Simulation summary

Within HSE06 hybrid DFT, rhombohedral BiSbSe<sub>2</sub>Te (R3m) (under biaxial strain of -0.75% in the (0001) plane) is found to have a calculated minimum direct band gap of 0.706 eV. As measured, unstrained BiSbSe2Te (tetradymite solid solution, R-3m) has a band gap of 0.3 eV (77 K, scanning tunneling spectroscopy).
tetragonal LaOPZn (P4/nmm) (under biaxial strain of -0.5% in the (100) plane) was studied in r2SCAN meta-GGA, where its calculated minimum direct band gap equals 0.876 eV. In experiments on unstrained LaOPZn (P4/nmm), the band gap is 1.5 eV (approximate).
Within AM05, trigonal CdMgSe<sub>3</sub>Zn (P3m1) is found to have a calculated minimum direct band gap of 1.021 eV.
Within GW (G0W0 from PBE), tetragonal GaIn<sub>2</sub>P<sub>3</sub> (I-4m2) (-3% equibiaxial strain in (001), other strain components zero) is found to have a calculated minimum direct band gap of 1.848 eV.
B1 barium sulfide (in the BaSe lattice) was studied in HSE06@PBE, where its calculated minimum direct band gap equals 3.387 eV. Experimentally, unstrained BaS (NaCl structure, Fm-3m) has a smallest direct gap of 3.94 eV (2 K, at X).
orthorhombic GeO<sub>4</sub>Si (Cmmm) (under biaxial strain of +1% in the (001) plane) was studied in GW (G0W0 from PBE), where its calculated minimum direct band gap equals 5.203 eV.
Within HSE06@PBE, rhombohedral Al<sub>2</sub>SSe (R3m) is found to have a calculated minimum direct band gap of 3.290 eV.
NaSnClBr2 (P4/mmm) was studied in DFT (PBE), where its calculated minimum direct band gap equals 0.497 eV.
Within SCAN, monoclinic Hf<sub>2</sub>Se<sub>4</sub>Te<sub>2</sub>Zr (C2/m) (under biaxial strain of +3.6% in the (100) plane) is found to have a calculated minimum direct band gap of 0.449 eV.
An ultrathin sheet of BiInSe<sub>3</sub> was studied in PBEsol+D3, where its calculated minimum direct band gap equals 1.536 eV.
rhombohedral BiLiO<sub>6</sub>Sn<sub>2</sub> (R3) (at 6 GPa) was studied in HSE06@PBE, where its calculated minimum direct band gap equals 3.973 eV.
Within TPSS, K3Mo2O7Br (P63/mmc) is found to have a calculated minimum direct band gap of 3.302 eV.
Within HSE06@PBE, trigonal cesium antimony iodide (P-3m1) (under biaxial strain of +2.4% in the (0001) plane) is found to have a calculated minimum direct band gap of 2.031 eV.
cubic silver chloride (F-43m) was studied in GFN1-xTB (tight binding), where its calculated minimum direct band gap equals 2.646 eV. In the lab, AgCl (Fm-3m) shows a smallest direct gap of 5.15 eV (single crystal, direct transition at zone centre).
AgI (F-43m) (+1.5% biaxial strain in the (001) plane) was studied in GW (G0W0 from PBE), where its calculated minimum direct band gap equals 2.297 eV. Experiment gives unstrained AgI (zincblende, F-43m) a band gap of 2.8 eV.
Within SCAN, HfZr3Se8 (I-42m) is found to have a calculated minimum direct band gap of 1.010 eV.
Within DFT (PBE), stannite CdCu<sub>2</sub>SiTe<sub>4</sub> (I-42m) is found to have a calculated minimum direct band gap of 0.430 eV.
A sheet of Sb2Te3 (+1% uniaxial strain in its plane, at right angles to a shortest lattice vector) was studied in HSE06@PBE, where its calculated minimum direct band gap equals 1.154 eV.
Within HSE06@PBE, trigonal Al<sub>4</sub>As<sub>3</sub>P (P3m1) is found to have a calculated minimum direct band gap of 2.549 eV.
Within HSE06@PBE, monoclinic BIn<sub>3</sub>P<sub>4</sub> (Pm) is found to have a calculated minimum direct band gap of 0.786 eV.
rhombohedral KLiNb<sub>2</sub>O<sub>6</sub> (R3m) (+1.6% equibiaxial strain in (0001), other strain components zero) was studied in r2SCAN meta-GGA, where its calculated minimum direct band gap equals 2.508 eV.
Within HSE06 hybrid DFT, trigonal Bi<sub>4</sub>GeTe<sub>7</sub> (P-3m1) (uniaxial [0001] strain of -0.5%) is found to have a calculated minimum direct band gap of 0.705 eV. When unstrained Bi4GeTe7 (P-3m1) is measured, the band gap is 0.21 eV (electrical resistivity).
Within DFT (PBEsol), tetragonal Cd<sub>2</sub>HgS<sub>3</sub> (I-4m2) is found to have a calculated minimum direct band gap of 0.438 eV.
Within r2SCANh, GaAlN2 (Cm) is found to have a calculated minimum direct band gap of 3.957 eV.
cubic HfO2 (Fm-3m) was studied in HSE03, where its calculated minimum direct band gap equals 5.116 eV. Measurements on HfO2 (monoclinic, P21/c) find a smallest direct gap of 5.61 eV (powder, 300 K, diffuse reflectance).
spinel lithium zinc niobate (+1% equibiaxial strain in (100), other strain components zero) was studied in DFT (PBEsol), where its calculated minimum direct band gap equals 2.966 eV.
Within HSE06 hybrid DFT, rhombohedral Al<sub>2</sub>NP (R3m) (uniaxial [1-100] strain of +1%) is found to have a calculated minimum direct band gap of 0.264 eV.
Ge4SSeTe2 (Pm) (shear strain of +3.38% between the [100] and [010] directions) was studied in GLLB-SC, where its calculated minimum direct band gap equals 0.819 eV.
Ga2O3 (R3m) was studied in HSE06@PBE, where its calculated minimum direct band gap equals 3.543 eV. In the lab, Ga2O3 (β, monoclinic, C2/m) shows a smallest direct gap of 4.76 eV.
monoclinic Ge<sub>5</sub>Si<sub>3</sub> (Cm) was studied in DFT-LDA, where its calculated minimum direct band gap equals 0.258 eV.
trigonal Ga<sub>3</sub>InS<sub>2</sub>Se<sub>2</sub> (P3m1) (under biaxial strain of +3% in the (0001) plane) was studied in PBE+D3(BJ), where its calculated minimum direct band gap equals 0.352 eV.
Within rSCAN, cubic ruthenium monosilicide (P2<sub>1</sub>3) (in the CoSi lattice) is found to have a calculated minimum direct band gap of 0.309 eV.